Computed values

Crystal & Space group & Case & Theory & Remark & Result & experiment \\
\hline
TaSn₂S₃TeSe₂ & Cm & - & PET-OMAD-S (machine-learned potential) & doubtful: it includes the strain energy of another functional's geometry & formation energy referenced to the Cm phases of TaSn₂S₃Se₃ and TaSn₂S₃Te₃ -4.130 meV atom⁻¹ & - \\
TiPtS3Te & P3m1 & As substituting for S (site 3 of 3), 8.33% As & r2SCAN+rVV10 & - & DOS near E_F (about ±0.4 eV) 0.463 states/eV per atom & - \\
scheelite-type YVO4 & I41/a & Ni substituting for V, 10% Ni & HSE06 & - & a-axis lattice constant 5.018 angstrom; lattice parameter c 11.21 angstrom & - \\
CoI₂O₆ & P2₁ & - & r2SCAN+rVV10 & - & calculated energy gap 1.69 eV & band gap = 3.7 eV (powder, optical absorption edge) \\